Compound, Space group, Case, observed, Functional, Remark, Result
orthorhombic zinc silicon nitride, Pna21, -, -, PET-OMAD-S (machine-learned potential), -, E_form -0.93 eV/atom
WV2MoSe8, Cm, -1.6% biaxial strain in the (100) plane, -, r2SCAN-L, -, calculated E_gap 0.00 eV
lead(II) oxalate, C2/c, -, -, sX-LDA, -, calculated minimum direct energy gap 4.108 eV
BaMg2AsBi, P3m1, Cm order with 50% unlike pairs, -, HSE06, -, lattice constant a 4.677 Å; c-axis lattice parameter 8.014 Å; calculated density 5.138 g/cm^3; mean NN distance 2.895 Å
AuMnSe4, P2/m, FM configuration, -, HSE06, -, calculated E_gap 0.00 eV
MgSbF5, Immm, -, -, GGA-PBEsol, -, min. optical phonon freq. at Γ (imag. as negative) -181.0 1/cm; mean high-frequency relative permittivity 2.676; directionally averaged long-wavelength refractive index 1.636
MgGeN2, R-3m, -0.5% uniaxial strain along [1-100], "MgGeN2 (Pna21): band gap 4.28 eV (film, optical transmittance)", DD-r2SCANH, -, calculated E_gap 4.42 eV
Ni3Pt2B2, C2/m, -, -, r2SCAN+rVV10, doubtful: it includes the strain energy of another functional's geometry, E_form -0.25 eV/atom
AgRb4H5, R-3m, lattice parameters set to Rb4KH5 values, -, HSE06, -, calculated minimum direct energy gap 2.467 eV
RuAs4, C2221, -, -, HSE12s+SOC, -, calculated minimum direct energy gap 1.349 eV; hole effective mass mh* harmonically averaged over directions 0.507 m₀
Pb4Mg3S7, R-3m, pressurized to 6 GPa, -, r²SCAN, -, D(E) averaged from about 0.4 eV below to about 0.4 eV above EF 0.049 states/eV per atom
AlAg4Sc5, P4/mmm, +0.75% (100) biaxial strain, -, GGA-PBEsol, -, D(E) averaged from about 0.2 eV below to about 0.2 eV above EF 0.768 states/eV per atom; strain-induced change in total energy 0.487 meV per atom; average in-plane stress (tensile positive) 0.612 GPa
Al5N3PAs, Imm2, -, -, PET-MAD-S 1.6 (machine-learned potential), -, θD from the mean sound velocity 611.8 K
Ti5Cu6Al, Immm, +1.6% biaxial strain in the (010) plane, -, r²SCAN, -, distance from Ti to its farthest first-shell neighbor 3.157 Å; lattice strain Δd/d0 of the (010) planes -2.149 %
NaMgSb, P4/nmm, -, -, GW (G0W0@LDA), -, calculated E_gap 1.65 eV
β-barium metaborate, -, uniaxial strain ε = -2% along [0001], -, GGA-PBEsol, without LO-TO splitting, ω_max(Γ) 1520 1/cm